Simulation summary

crystal	symmetry	case	theory	remark	result	experiment
MoB	Cmcm	lattice fixed to that of NbB	PBEsol	-	minimum optical phonon frequency ω_min at the Γ point (imaginary modes negative) 155.6 cm⁻¹; electron-phonon coupling strength λ 0.776; mean free path of electrons at 300 K 3.920 nm	-
AgAlO2	P63/mmc	at 2 GPa	PET-OMat-S (machine-learned potential)	-	cell volume per atom 11.2 Å³ per atom	AgAlO2 (P63/mmc) at ambient pressure: volume = 11.09 Å³/atom (diffraction)
rock-salt AgBr	Fm-3m	-	PBEsol	-	cell volume per atom 22.8 Å³ per atom	volume = 24.07 Å³/atom (diffraction)
cubic perovskite LiBaF3	-	-	LDA	-	formation energy per atom -3.73 eV atom⁻¹	-
Ni3Ti2S2	R-3m	-	PBEsol	-	theoretical bandgap energy 0.00 eV	-
Cs2AgSbCl6 double perovskite	Fm-3m	at 2 GPa	PBEsol	-	effective mass of electrons 0.35 mₑ	-
TaVW2	P4/mmm	-	r2SCAN	without LO-TO splitting	highest phonon wavenumber at q = 0 (without LO–TO splitting) 268 cm⁻¹	-
GaSb	-	at 4 GPa	PBEsol	-	single-crystal elastic constant C44 43.24 GPa; ν (Hill average) 0.297; longitudinal wave velocity of the polycrystalline aggregate 4.401 km s⁻¹; polycrystalline transverse sound velocity 2.364 km s⁻¹; θ_D^el 262.8 K	GaSb (F-43m) at ambient pressure: longitudinal speed of sound = 4.3 km/s, transverse speed of sound = 2.52 km/s; GaSb (ZnS type, F-43m) at ambient pressure: C44 = 43.2 GPa (single crystal, adiabatic); GaSb (sphalerite, F-43m) at ambient pressure: Poisson's ratio = 0.3, Debye temperature = 270 K (at 80 K)
CdTe	-	-	PBEsol	-	cell volume per atom 34.2 Å³ per atom	volume = 34.01 Å³/atom (diffraction)
AlVC2	R-3m	-	PBE	-	formation energy per atom -0.02 eV atom⁻¹	-
β-NaN3	-	at 1.5 GPa	r2SCAN	-	change in cell volume -4.790 %	-
Al2PSb	P-4m2	-0.75% uniaxial strain along [001]	PBEsol on HSE06 bands with spin–orbit coupling	doubtful	directionally averaged electron mobility at 300 K 752.8 cm²/(V s); electron mobility parallel to the applied stress at 300 K 754.4 cm²/(V s); average μ_e perpendicular to the stress direction at T = 300 K 752.0 cm²/(V s); direction-averaged hole drift mobility at 300 K 612.0 cm²/(V s); μ_p (∥ stress, 300 K) 411.2 cm²/(V s)	-
MgO	-	[001] axis strained uniaxially by -0.8%	rigid-ion Morse (force field)	-	cell volume per atom 9.5 Å³ per atom	unstrained MgO (Fm-3m): volume = 9.34 Å³/atom (diffraction)
Ti2PtAl	I4/mmm	-	PBEsol	doubtful: the cell is unstable against strain in DFT	single-crystal elastic constant C11 143.5 GPa; single-crystal elastic constant C12 173.9 GPa; single-crystal elastic constant C13 145.9 GPa; single-crystal elastic constant C33 242.3 GPa; single-crystal elastic constant C44 99.90 GPa	-
L11 PtCu	R-3m	at 5 GPa	PBE	-	cell volume per atom 13.7 Å³ per atom	-
IrAgCu2	P3m1	-	PET-OMAD-S (machine-learned potential)	-	single-crystal elastic constant C44 45.39 GPa; ν (Hill average) 0.344; longitudinal wave velocity of the polycrystalline aggregate 4.520 km s⁻¹; polycrystalline transverse sound velocity 2.202 km s⁻¹; θ_D^el 309.2 K	-
NiAs-type PdSb	-	biaxially strained by +1% in the (0001) plane	PBEsol	-	bulk resistivity × MFP, basal plane 9.672 10⁻¹⁶ Ω m²; ρλ product along [001] 10.28 10⁻¹⁶ Ω m²; strain energy E_s 2.194 meV per atom; avg. in-plane stress (+ = tension) 1.661 GPa	-
w-BN	P63mc	-	r²SCAN+rVV10	-	hole effective mass (harmonic mean over directions) 0.665 mₑ	-
InAlN2	R-3m	sheared by +3.38% between the [1-100] and [0001] axes	PBEsol	-	average nearest-neighbour interatomic distance 2.110 angstrom; shortest center-to-vertex distance in the N coordination polyhedron 2.067 angstrom; longest N–neighbour distance in the first coordination sphere 2.306 angstrom	-
LiMgRhSn	F-43m	-	PET-OMAD-S (machine-learned potential)	-	formation energy per atom -0.56 eV atom⁻¹	-
TaNbCN	P3m1	-	BLYP	-	theoretical bandgap energy 0.00 eV	-
tetragonal GeS2	I-42d	-	PBEsol	without LO-TO splitting	highest phonon wavenumber at q = 0 (without LO–TO splitting) 396 cm⁻¹	-
NaSn	P4/mmm	-	PET-OMAD-S (machine-learned potential)	-	minimum optical phonon frequency ω_min at the Γ point (imaginary modes negative) 111.1 cm⁻¹	-
Ti2AgAl	P3m1	-	PBE+rVV10L	-	cell volume per atom 16.9 Å³ per atom	-
ZnTe	-	-1.5% biaxial strain parallel to (110), zero out-of-plane strain	PBEsol	-	average nearest-neighbour interatomic distance 2.597 angstrom; shortest center-to-vertex distance in the Te coordination polyhedron 2.597 angstrom; longest Te–neighbour distance in the first coordination sphere 2.603 angstrom	-
CsCl-type MgRh	Pm-3m	-	LDA	-	DOS within ~0.4 eV of E_F 0.783 states/eV per atom; arithmetic mean of the Voigt and Reuss shear moduli 67.42 GPa; modulus of elasticity (Hill average) 174.5 GPa; single-crystal elastic constant C11 203.3 GPa; single-crystal elastic constant C12 110.2 GPa; single-crystal elastic constant C44 86.40 GPa	-
B3N2P	I-4m2	-	PET-MAD-S 1.6 (machine-learned potential)	-	arithmetic mean of the Voigt and Reuss shear moduli 210.3 GPa; modulus of elasticity (Hill average) 493.6 GPa; single-crystal elastic constant C11 423.0 GPa; single-crystal elastic constant C12 72.79 GPa; single-crystal elastic constant C13 200.3 GPa; single-crystal elastic constant C33 559.3 GPa	-
Ag2In3	P-3m1	lattice fixed to that of Pd2In3	r2SCAN	-	theoretical bandgap energy 0.00 eV	-
zinc-blende ZnS	-	+2% biaxial strain parallel to (001), zero out-of-plane strain	Stillinger-Weber (force field)	-	strain energy E_s 7.470 meV per atom; avg. in-plane stress (+ = tension) 2.904 GPa	-
anti-CdCl2-type Cs2O	R-3m	at 1.5 GPa	HSE06@PBE	-	theoretical bandgap energy 2.90 eV	Cs2O (R-3m) at ambient pressure: band gap = 1.65 eV (powder, 4.2 K, optical absorption)
layered LiCoO2	R-3m	at 3 GPa	PBE+U	-	theoretical bandgap energy 2.51 eV	-
VCd3	I4/mmm	lattice fixed to that of VAl3	PBEsol	-	magnetization M 0.61 Bohr magnetons per atom	-